Calculated properties

HSE06+D3 run on gamma-glycine (C2H5NO2) (P31), at 1 GPa finished: lattice parameter a = 6.885 Å, unit cell dimension c = 5.421 Å, D_calc = 1.680 g/cm^3, average nearest-neighbour interatomic distance = 1.118 Å, minimum distance from H to its nearest neighbors = 1.031 Å, largest H–ligand distance in the first coordination shell = 1.089 Å [lab value: C2H5NO2 (P32) at ambient pressure: a = 7.017, c = 5.485 Å (173 K, diffraction)]